Computed values

When Sc2CaS4 (space group Pnma) is calculated with HSE06 hybrid DFT, the theoretical energy band gap is 2.26 eV. Experimentally, Al4C3 (R-3m) has a band gap of 2.0 eV (approximate value). We ran DD-RSH-CAM on rhombohedral Al4C3 and found that its theoretical energy band gap is 2.32 eV. Experimentally, BaSe (Fm-3m) has a band gap of 3.58 eV. We ran HSE06 hybrid DFT on rock-salt BaSe (space group Fm-3m) and found that its theoretical energy band gap is 2.81 eV. In experiments on LaOS (Cmce), the optical gap is 2.56 eV (the onset of absorption within the sulphur pairs, at an unstated temperature, by diffuse reflectance, on a powder). When LaOS (space group Cmce) is calculated with DD-r²SCANH with spin-orbit coupling, the theoretical energy band gap is 3.02 eV. Experiment gives Ag2ZnSiS4 (Pc) a band gap of 3.28 eV (monoclinic, direct). We ran DD-RSH-CAM with spin-orbit coupling on Ag2ZnSiS4 (space group Pc) and found that its theoretical energy band gap is 3.53 eV. When Cu2SiSe3 (space group P31) is calculated with HSE06 hybrid DFT, the theoretical energy band gap is 1.26 eV. We ran HSE06 hybrid DFT on MoLaO4 (space group P21/c) and found that its theoretical energy band gap is 2.12 eV. When GaCu5P (space group P4/mmm) is calculated with r2SCAN meta-GGA, the theoretical energy band gap is 0.00 eV. When LaSbS3 (space group Pnma) is calculated with DD-RSH-CAM with spin-orbit coupling, the theoretical energy band gap is 1.89 eV. We ran HSE06 hybrid DFT on Tl2ZnSnTe4 (space group I-42m) and found that its theoretical energy band gap is 0.78 eV. Experimentally, Hg3Te2Br2 (I213) has a band gap of 2.5 eV. When Hg3Te2Br2 (space group I213) is calculated with HSE06 hybrid DFT, the theoretical energy band gap is 2.55 eV. Experiment gives YPtSb (F-43m) a band gap of 0.16 eV (high-temperature resistivity). We ran r²SCANh on YPtSb (space group F-43m) and found that its theoretical energy band gap is 0.92 eV. We ran DD-r²SCANH with spin-orbit coupling on orthorhombic Y2TiO5 (space group Pnma) and found that its theoretical energy band gap is 6.23 eV. When MoZr2O6 (space group P-1) is calculated with r²SCAN+U, the theoretical energy band gap is 1.49 eV. We ran HSE06 hybrid DFT on AlSr2NaP3 (space group C2/m) and found that its theoretical energy band gap is 0.97 eV. When ScGa(BO3)2 (space group R-3) is calculated with DD-RSH-CAM with spin-orbit coupling, the theoretical energy band gap is 8.62 eV.